Simulation summary

NaCoF3 in Cmcm by PBEsol → volume 11.3 Å^3/atom; vs experiment: NaCoF3 (Pnma): volume 11.83 Å³/atom (293 K, diffraction)
Li$_{4}$Si in I4/mmm by PBE → volume 15.1 Å^3/atom
Y2AlH2 in I4/mmm by r2SCAN → volume 16.6 Å^3/atom
Th4NbMoC4 in Cm by r2SCAN → volume 19.0 Å^3/atom
Ba$_{10}$Te$_{8}$I$_{9}$Cl$_{3}$ in P4 by r2SCAN+rVV10 → volume 38.2 Å^3/atom
Rb2Po2O5 in Pba2 by PBE0 → volume 19.6 Å^3/atom
RuCoBaP$_{2}$ in I$\bar{4}$m2 by r2SCAN+rVV10 → volume 18.6 Å^3/atom
NiRb$_{2}$S$_{2}$ in Immm by r2SCAN+rVV10 → volume 24.3 Å^3/atom
CsSbSe$_{2}$ in R$\bar{3}$m by r2SCAN+rVV10 → volume 32.2 Å^3/atom; vs experiment: CsSbSe2 (P21/c): volume 35.65 Å³/atom (diffraction)
HgTl$_{3}$F$_{3}$ in Cm by optB86b-vdW → volume 22.5 Å^3/atom
hexagonal NiSrO$_{3}$ in P6$_{3}$/mmc by r2SCAN → volume 11.9 Å^3/atom
CrHfB$_{4}$ in Cmmm by r2SCAN → volume 8.9 Å^3/atom